Computed values

Task: estimate the PBEsol result for tetragonal IrB (iridium monoboride) (P4/nmm).
Answer: ρ<sub>ph</sub>(300 K) in the ab plane 11.84 uOhm cm, phonon contribution to the c-axis resistivity at 300 K 29.77 uOhm cm, total EPC strength λ 0.340 and electron mean free path at 300 K 8.248 nm

Q: What does PBEsol give for orthorhombic Ni<sub>2</sub>AuGa (Cmmm)?
A: The formation enthalpy is -0.20 eV atom⁻¹.

Q: What does r²SCAN+D3(BJ)-ATM give for α′-gallium(III) sulfide (Cc)?
A: The computed smallest direct gap is 2.372 eV.
In experiments on it, the band gap is 3.05 eV (monoclinic, single crystal, 300 K, thermoreflectance).

Q: What does SevenNet-l3i5 (machine-learned potential) give for monoclinic RbCsPb<sub>2</sub>As<sub>2</sub> (C2/m)?
A: The mean atomic volume is 37.6 A^3/atom.